[Boltzmann equation in r2SCAN] GaLaBa2O5 in Pbcm, no. 57: wave-like tunneling fraction of the lattice thermal conductivity at 300 K from the Boltzmann transport equation with r2SCAN = 36 %, κ_l,avg at T = 300 K (r²SCAN) = 1.42 W/m·K, r2SCAN Boltzmann-transport lattice thermal conductivity anisotropy (highest/lowest direction) at 300 K = 1.15, lattice thermal conductivity along the least conductive direction at 300 K (BTE, r2SCAN) = 1.32 W/m·K, average phonon linewidth-to-frequency ratio at 300 K from the Boltzmann transport equation with r2SCAN = 4.9 %
[r2SCAN with independent particles and HSE06's gap, at long wavelengths] chalcopyrite CdGeP2 in I-42d, gap: HSE06, wavelength: 589, thickness: 500: index of refraction n(λ → ∞) at the independent-particle level = 3.17, Δn(ω→0) in the IPA = 0.008; vs experiment: refractive index = 3.15 (chalcopyrite, at 10600 nm), size of the birefringence = 0.0135 (at 2100 nm, optically positive, prism)
[the Bethe-Salpeter equation (on r2SCAN's bands)] CHPO in P3m1, no. 156: S_1 exciton binding energy (BSE) = 0.598 eV, total oscillator strength of the lowest bright exciton = 2.38 per nm³, singlet–triplet energy gap ΔE_ST = 49.4 meV
[r2SCAN+D4 with independent particles and r2SCAN+D4's gap, at long wavelengths] SbSI in C2/m, no. 12, gap: own, wavelength: 589, thickness: 500: index of refraction n(λ → ∞) at the independent-particle level = 3.14, Δn(ω→0) in the IPA = 0.807; vs experiment: SbSI (phase not stated): refractive index = 2.7 (single crystal, least principal value, typical value)